Calculated properties

When tungsten (W) is calculated with LDA, the volume is 15.4 Å³ per atom. Measurements on it find a volume of 15.85 Å³/atom (298 K, diffraction).
We ran r²SCAN on cadmium oxide (CdO) in Fm-3m (under 8 GPa pressure) and found that its volume is 12.4 Å³ per atom. As measured, CdO (Fm-3m) at ambient pressure has a volume of 12.95 Å³/atom (diffraction).